compound & space group & system & method & atomic volume [Å³ per atom] & expt. \\
\hline
Ga7P4As3 & R3 & +0.5% biaxial strain in the (0001) plane & GFN1-xTB (tight binding) & 23.2 & - \\
orthorhombic ZrHf & Cmmm & - & DFT (PBE) & 22.6 & - \\
trigonal GaInN$_{2}$ & P3m1 & - & PET-OMAD-S (machine-learned potential) & 13.4 & - \\
Bi3As5O12 & P1 & - & SevenNet-0+D3(BJ) (machine-learned potential) & 16.3 & - \\
monoclinic Hf$_{5}$N$_{5}$O$_{2}$ & C2/m & - & PET-OMat-S (machine-learned potential) & 11.7 & - \\
ZrTaSiN & R3m & - & DFT-LDA & 14.1 & - \\
orthorhombic Sn$_{3}$S$_{2}$Se & Immm & - & DFT (PBEsol) & 24.6 & - \\
orthorhombic Ge$_{3}$Si$_{5}$ & Amm2 & +1.5% biaxial strain in the (001) plane & Tersoff (force field) & 21.3 & - \\
proustite (silver thioarsenite) & - & +3% uniaxial strain along [0001] & DFT (PBEsol) & 20.6 & unstrained Ag3AsS3 (R3c): volume 20.85 Å³/atom (63 K, diffraction) \\
monoclinic ordered In$_{0.5}$Ga$_{0.25}$Al$_{0.25}$P & Cm & - & DFT (PBE) & 23.6 & - \\
cubic gallium arsenide & - & -1% biaxial strain in the (110) plane & DFT (PBE) & 23.6 & unstrained GaAs (F-43m): volume 22.59 Å³/atom (diffraction) \\
MgGeN2 & P3m1 & -1.6% uniaxial strain along [0001] & r2SCAN+D3(BJ) & 11.7 & - \\